crystal	symmetry	experiment	functional	result
Rb₃Mn₂Cl₇	I4/mmm	volume 27.78 Å³/atom (diffraction)	r2SCAN+U+rVV10	volume per atom 27.5 A^3/atom
ordered ThI₂.₅Br₀.₅Cl	P1	-	HSE06	theoretical lowest direct bandgap 2.98 eV
Sr₂LuTaO₆	Fm3̄m	-	r²SCAN	shear modulus 88 GPa; E-modulus 223 GPa
HSi2O3F	C2	-	r²SCAN	density 1.32 g cm⁻³; decomposition energy ΔEd (compound minus competing phases) 26 meV per atom; cohesive energy per atom 5.53 eV/atom
maricite sodium manganese orthophosphate	Pnma	volume 11.46 Å³/atom (diffraction)	r2SCAN+U	volume per atom 11.4 A^3/atom
Li₉Fe₅O₁₄	P1	-	r2SCAN+U	theoretical lowest direct bandgap 0.69 eV
HgTlSi7As	R3m	-	r2SCAN+rVV10	density 4.81 g cm⁻³; decomposition energy ΔEd (compound minus competing phases) 93 meV per atom; cohesive energy per atom 3.92 eV/atom
RbCrO₂	R3̄m	-	r2SCAN+U	density 5.40 g cm⁻³; decomposition energy ΔEd (compound minus competing phases) 22 meV per atom